Computed values

Formula	Space group	Case	Theory	Calculated Eg [eV]	experiment
rhombohedral InGa₄Al₂P₇	R3m	-	PBE0+SOC	2.58	-
orthorhombic MgGeZn₂O₄	Pmm2	at the lattice parameters of MgSnZn₂O₄	LDA	1.47	-
monoclinic PbSnS₂	Cm	-	HSE06	0.78	PbSnS2 (Pnma): optical gap 1.05 eV
tetragonal NaGaGeS₄	I-4	-	LDA	2.68	-
NiAs-type barium monoxide	P6₃/mmc	under biaxial strain of +2% in the (10-10) plane	PBEsol	2.45	unstrained BaO (Fm-3m): band gap 3.95 eV
BaVNiAs2	I-4m2	-	PBEsol+SOC	0.00	-
cubic Tl₄As₃Bi	P-43m	-	WC	0.00	-
monoclinic K₂SnCl₂I₄	C2/m	-	HSE06	1.73	-